Pt3Cu2 in No. 164 | rMS-RPBEl | electronic DOS in a window of about ±0.4 eV centered on the Fermi energy 0.843 states/eV per atom
ZrPd2Au in No. 139, (100) facet, 8.1 Å slab | r2SCAN+SOC | work function 4.27 eV
Pd2Au2Ag3 in C2/m | HISS | theoretical Eg 0.00 eV
YScMn2CSi2 in Cm, Ni substituting for Mn (site 1 of 2), 1 in 8 | PET-OMat-S (machine-learned potential) | substitutional energy -0.11 eV
Sc3PtNi2 in No. 123, (110) facet, 9.0 Å slab | MACE-MPA-0 (machine-learned potential) | specific surface energy 1.07 J m-2
Li2AlGaSeTe3 in No. 1 | TASK | mh* (harmonic average over directions) 0.523 m_e
Ga4BP4Sb in R3m | DFT (LDA) | theoretical Eg 0.00 eV
CaRhZn in No. 12, point defect V_Ca (q = 0), 36-atom cell, chemical potentials of the pure elements | DFT-r2SCAN | defect formation enthalpy ΔHf 1.32 eV
Co3Cu2 in Cm, neutral Co vacancy (site 6 of 6), 30-atom cell | DFT-HSE06 (remark: doubtful: the run may have ended in a false, metastable or unconverged electronic or spin state) | electronic DOS in a window of about ±0.4 eV centered on the Fermi energy 0.273 states/eV per atom | spin polarisation near the Fermi level -24.09 % | total spin moment per cell 33.09 Bohr magnetons | highest spin moment of any atom 2.153 Bohr magnetons
Ba2SeTe in No. 123, (110) facet, 13.5 Å slab | optB86b-vdW | theoretical minimum vertical band gap 1.761 eV
inverse Heusler Fe2CoSi in No. 216 | DFT-r2SCAN | net magnetization 1.29 μB/atom; vs measured: saturation moment per atom 1.22 μB (polycrystal, 5 K, SQUID magnetometry at 5 T)
Y2PtN2 in No. 139, point defect O_N, 1 out of 10 | MACE-MPA-0 (machine-learned potential) | substitutional energy -2.88 eV
IrPTe in No. 31, (010) facet, 14.7 Å slab | SOGGA | theoretical Eg 0.00 eV
Cs2Cu2SSe in Amm2, (010) surface, 5.4 Å film | PET-OMat-S (machine-learned potential) | specific surface energy 0.17 J m-2
NbPtGe in No. 11, (010) facet, 3.9 Å slab | DFT-PBEsol | electronic DOS in a window of about ±0.2 eV centered on the Fermi energy 0.877 states/eV per atom
CdO in P63/mmc, (0001) surface, 4.7 Å film | DFT-r2SCAN | theoretical minimum vertical band gap 0.980 eV; vs measured: bulk CdO (Fm-3m): smallest direct gap 2.35 eV (295 K)
TiPdTe4 in No. 164, point defect Pb_Ti, 1 out of 4 | SCAN+rVV10 | electronic DOS in a window of about ±0.4 eV centered on the Fermi energy 0.410 states/eV per atom
RbTl4AgO2S in No. 123 | MS0 | atomic volume 28.9 Å³ per atom
NbWS2Se2 in No. 156, point defect V_Nb (q = 0) (next to 6 Se), 48 atoms per supercell | DFT (LDA) | electronic DOS in a window of about ±0.4 eV centered on the Fermi energy 0.315 states/eV per atom
InCu5Ga2 in I4/mmm | DFT-r2SCAN | formation energy from the elements 0.03 eV/atom
Hf5Fe4Pd in No. 123, (101) facet, 9.1 Å slab | DFT-r2SCAN | electronic DOS in a window of about ±0.2 eV centered on the Fermi energy 0.644 states/eV per atom
α-MnS | DFT-PBEsol | bulk modulus B 70 GPa; vs measured: bulk modulus 72 GPa
Ba2AuP in No. 225 | PET-MAD-S 1.6+D3(BJ) (machine-learned potential) | bulk modulus B 44 GPa
HfTaNi6 in No. 187, point defect Pd_Ni (site 1 of 2), 1 out of 18 | DFT-PBEsol | substitutional energy -0.05 eV
Au in No. 12 | DFT-r2SCAN | atomic volume 17.6 Å³ per atom; vs measured: Au (Fm-3m): volume 16.88 Å³/atom (293 K, diffraction)
ZrTi2N4 in No. 63, point defect C_N (next to 2 Ti and 2 Zr), 1 out of 24 | DFT-PBEsol | substitutional energy 4.03 eV
Mg3Ni5O8 in No. 166 | DFT-HSE06 (remark: not the ground state) | theoretical largest Eg near the Fermi energy 3.564 eV | theoretical highest occupied to lowest unoccupied eigenvalue gap 3.564 eV | highest spin moment of any atom 1.758 Bohr magnetons
Cs2KRhCl6 in No. 225, (110) facet, 11.2 Å slab | HISS+SOC | IP 7.34 eV
Y2Ir6B in No. 225 | DFT-PBEsol | electronic DOS in a window of about ±0.4 eV centered on the Fermi energy 0.497 states/eV per atom | shear modulus (VRH average) 126.8 GPa | Hill Young's modulus EH 324.6 GPa | second-order elastic constant C11 397.6 GPa | second-order elastic constant C12 170.5 GPa | second-order elastic constant C44 136.5 GPa
Y3PtAl3Si2 in No. 189 | DFT-r2SCAN | formation energy from the elements -0.96 eV/atom
AgHgPS4 in No. 7, point defect Te_S (site 1 of 4), 1 out of 16 | DFT-r2SCAN | theoretical largest Eg near the Fermi energy 1.654 eV | theoretical highest occupied to lowest unoccupied eigenvalue gap 1.654 eV; vs measured: undoped AgHgPS4 (Pc): band gap 2.63 eV (optical band gap)
LaVOSe2 in No. 12, point defect Sn_V (12-fold site), 1 out of 6 | DFT-r2SCAN | spin polarisation near the Fermi level 84.51 % | total spin moment per cell 11.06 Bohr magnetons | highest spin moment of any atom 2.171 Bohr magnetons